With TASK, we obtain for zinc-blende GaAs (F-43m) (+2% biaxial strain in the (110) plane) a conduction-band effective mass of 0.07 m₀. In experiments on unstrained GaAs (zinc blende, F-43m), the electron mass is 0.067 m_e (0 K).

With DFT-PBE, we obtain for SiC (silicon carbide) (Imm2, orthorhombic) an electronic DOS in a window of about ±0.2 eV centered on the Fermi energy of 0.220 states/eV per atom.

With PBEsol+D3, we obtain for ordered Sn₀.₅Si₀.₅C (R3m, rhombohedral) a conduction-band effective mass of 0.30 m₀.

Calculations on CoAgAl₂ (P4/mmm, tetragonal) (at the lattice parameters of CoCuAl₂) with DFT (LDA) yield a magnetization M of 0.05 μB per atom.

Calculations on HfIr₂NiSi₄ (Pm, monoclinic) with DFT-PBE yield a V/N of 14.8 Å³/atom.

Calculations on ordered Cd₀.₂Zn₀.₈S (I4̄m2, tetragonal) with DFT (LDA) yield a conduction-band effective mass of 0.16 m₀.

Calculations on Pb₃STe₂ (P3̄m1, trigonal) with DFT-HSE06 yield a theoretical VBM–CBM gap of 1.05 eV.

Calculations on wurtzite indium phosphide with DFT-PBEsol yield a G_Hill of 32.20 GPa, a VRH Young's modulus of 83.33 GPa, an elastic stiffness c11 of 113.8 GPa, an elastic stiffness c12 of 49.39 GPa and an elastic stiffness c13 of 37.04 GPa. Measurements on InP (F-43m) find a shear modulus of 34.3 GPa (isotropic average of measured elastic constants) and a Young's modulus of 89 GPa.

With DFT-PBEsol, we obtain for La₃Sc₂N₅ (C2/m, monoclinic) (at 1.5 GPa) a V/N of 15.1 Å³/atom.

With PET-OMat-S (machine-learned potential), we obtain for Cd5Sn (R32) a frequency of the lowest Γ-point optical mode (negative values denote imaginary frequencies) of 28.93 1/cm.

With DFT-r2SCAN, we obtain for KAlTi2O6 (P4/mmm) a V/N of 11.2 Å³/atom.

Calculations on wolframite-type ScTaO4 (P2/c) (+1.6% biaxial strain in the (100) plane) with vdW-DF-cx yield a theoretical direct band gap of 4.020 eV.

Calculations on TaNbMo2C2 (P3m1) (P3m1 order with 20% unlike pairs) with AM05 (remark: doubtful: it includes the strain energy of another functional's geometry) yield a heat of formation of -0.39 eV atom⁻¹.

Calculations on an ultrathin sheet of ZrS₂ (zirconium disulfide) with revPBE yield a theoretical direct band gap of 1.720 eV.

With DFT-PBEsol, we obtain for Nb4MoN5 (R-3m) a lattice parameter along the a axis of 3.097 Å, a lattice constant c of 37.47 Å, a crystallographic density Dx of 8.602 g/cm3, a mean distance to the closest neighbouring atom of 2.175 Å, a min. N–1NN distance of 2.163 Å and a longest N bond length in the first coordination shell of 2.201 Å.

Calculations on PdCu₇ (Pmm2, orthorhombic) with EAM (force field) yield an incompressibility of 134 GPa.

Calculations on InGaAsSb (Pmm2, orthorhombic) (+2.4% (001) biaxial strain, out-of-plane dimension fixed) with PET-MAD-S 1.6 (machine-learned potential) yield a strain energy Es of 11.15 meV atom⁻¹ and a ⟨σ∥⟩ (tension positive) of 2.474 GPa.

Calculations on Pd4GeSi3 (Pm) with RPBE yield a heat of formation of -0.45 eV atom⁻¹.

Calculations on D022 tantalum trialuminide with rev-vdW-DF2 (remark: doubtful: it includes the strain energy of another functional's geometry) yield a heat of formation of -0.32 eV atom⁻¹. Experimentally, it has a formation enthalpy of -95.3 kJ/mol (298 K, Knudsen effusion mass spectrometry).

Calculations on ordered Mg₀.₅Zn₀.₅O (Pmn2₁, orthorhombic) ([010] axis strained by +3%, remaining dimensions unchanged) with DFT-PBE (remark: doubtful) yield a harmonic mean of the directional hole effective masses of 1.014 m₀.

Calculations on Cs₃ClBr₂ (P6̄m2, hexagonal) with DFT-PBE yield a G_Hill of 4.92 GPa, a VRH Young's modulus of 12.79 GPa, an elastic stiffness c11 of 15.17 GPa, an elastic stiffness c12 of 8.28 GPa and an elastic stiffness c13 of 6.86 GPa.

Calculations on W₆Mo (R3̄, rhombohedral) with MACE-MPA-0 (machine-learned potential) yield a V/N of 16.0 Å³/atom.

Calculations on WIr₃ (Pm3̄m, cubic) with MACE-MPA-0 (machine-learned potential) yield a frequency of the lowest Γ-point optical mode (negative values denote imaginary frequencies) of 106.1 1/cm.

With TPSS, we obtain for Hf₂VMoSi₄ (Pmmm, orthorhombic) an electronic DOS in a window of about ±0.2 eV centered on the Fermi energy of 0.792 states/eV per atom.

With PET-OMAD-S (machine-learned potential), we obtain for SnSi5C2Ge4 (Pm) (-1% biaxial strain in the (001) plane) a V/N of 17.3 Å³/atom.

Calculations on L10 TiGa (P4/mmm, tetragonal) (ε_[001] = +2.4%, uniaxial) with MACE-MPA-0 (machine-learned potential) yield a V/N of 15.8 Å³/atom.

With Vashishta (force field), we obtain for SiO₂ (silica) (P2₁2₁2₁, orthorhombic) (-0.75% equibiaxial strain in (100)) a strain energy Es of 0.366 meV atom⁻¹ and a ⟨σ∥⟩ (tension positive) of -0.561 GPa.

Calculations on GeHf₅N₈ (I4̄, tetragonal) (-0.75% equibiaxial strain in (001)) with PET-OMat-S (machine-learned potential) yield a strain energy Es of 0.919 meV atom⁻¹ and a ⟨σ∥⟩ (tension positive) of -0.915 GPa.

With vdW-DF-cx, we obtain for ordered Sn₀.₂₅Ge₀.₇₅ (P3m1, trigonal) (+1.5% equibiaxial strain in (112̄0)) an electronic DOS in a window of about ±0.2 eV centered on the Fermi energy of 0.079 states/eV per atom, a strain energy Es of 4.276 meV atom⁻¹ and a ⟨σ∥⟩ (tension positive) of 1.613 GPa.

Calculations on ordered PtGe₀.₅Si₀.₅ (P2₁/m, monoclinic) (-1.5% equibiaxial strain in (010)) with DFT-PBE yield an electronic DOS in a window of about ±0.2 eV centered on the Fermi energy of 0.266 states/eV per atom, a strain energy Es of 4.689 meV atom⁻¹ and a ⟨σ∥⟩ (tension positive) of -3.055 GPa.

Calculations on FeSi-type ruthenium monosilicide (P2₁3, cubic) (-0.75% equibiaxial strain in (110)) with DFT-PBE yield a V/N of 13.1 Å³/atom.

With DFT-PBE, we obtain for HfTa₂C₃ (C2/m, monoclinic) a heat of formation of -0.80 eV atom⁻¹.